Computed values

r2SCAN+rVV10 run on cubic BaSnO3 (Pm-3m) finished: V/N = 14 A^3/atom; vs experiment: volume 13.87 Å³/atom (diffraction)
HSE run on Sr2MnSbO6 (I4/m) finished: V/N = 12 A^3/atom
r2SCAN+rVV10 run on beta-hafnium nitride bromide (R-3m, no. 166) finished: V/N = 18 A^3/atom; vs experiment: HfNBr (Pmmn): volume 21.12 Å³/atom (diffraction)
r²SCAN run on melilite-type Y2Be2SiO7 finished: V/N = 11 A^3/atom; vs experiment: volume 10.50 Å³/atom (diffraction)
r2SCANh run on TiGeO4 (Cmmm) finished: V/N = 10 A^3/atom
r2SCAN+rVV10 run on platinum sulfide Pt3S4 (R-3m, no. 166) finished: V/N = 18 A^3/atom
r²SCAN run on ferroelectric barium aluminum oxide finished: V/N = 15 A^3/atom; vs experiment: volume 14.95 Å³/atom (diffraction)
r²SCAN run on V5Si3B (P6_3/mcm, no. 193) finished: V/N = 12 A^3/atom
r2SCAN+rVV10 run on mercury indium tungsten selenide Hg7In32WSe24 (P1, no. 1) finished: V/N = 28 A^3/atom
r2SCAN+U run on Fe2WO6 (Pbcn) finished: V/N = 11 A^3/atom; vs experiment: volume 10.59 Å³/atom (diffraction)
r2SCAN+D4 run on Nb2CS2 (R-3m) finished: V/N = 16 A^3/atom; vs experiment: volume 15.76 Å³/atom (diffraction)
r²SCAN run on Ge2ON2 (Cmc2_1, no. 36) finished: V/N = 14 A^3/atom; vs experiment: volume 13.68 Å³/atom (diffraction)
optB88-vdW run on gadolinium tritelluride (Cmcm, no. 63) finished: V/N = 31 A^3/atom
r²SCAN run on Hf-Co-Ni compound Hf2Co3Ni4 (Fmmm, no. 69) finished: V/N = 13 A^3/atom
r2SCAN+U+rVV10 run on NiWO4 (P2/c) finished: V/N = 11 A^3/atom; vs experiment: volume 10.65 Å³/atom (diffraction)
r²SCAN run on cesium aluminum titanium oxide CsAlTiO4 (Imm2, no. 44) finished: V/N = 18 A^3/atom
r2SCAN+rVV10 run on Ag2Te2Se (R-3m, no. 166) finished: V/N = 26 A^3/atom
r2SCAN+rVV10 run on Hf-Ta-Mn compound Hf2TaMn3 (Pbcm, no. 57) finished: V/N = 16 A^3/atom
r²SCAN run on Ag3NSeO3 (R3c) finished: V/N = 15 A^3/atom
optB86b-vdW run on 1T-ZrS2 (P-3m1) finished: V/N = 22 A^3/atom
r²SCAN run on gadolinium scandium oxide (P6_3cm, no. 185) finished: V/N = 14 A^3/atom; vs experiment: GdScO3 (Pnma): volume 12.47 Å³/atom (diffraction)
r²SCAN run on CaAgGa (P-6m2) finished: V/N = 22 A^3/atom
r²SCAN run on Dy4Te3S4 (C2/m, no. 12) finished: V/N = 28 A^3/atom
r²SCAN run on titanium telluride Ti5Te (C2/m, no. 12) finished: V/N = 18 A^3/atom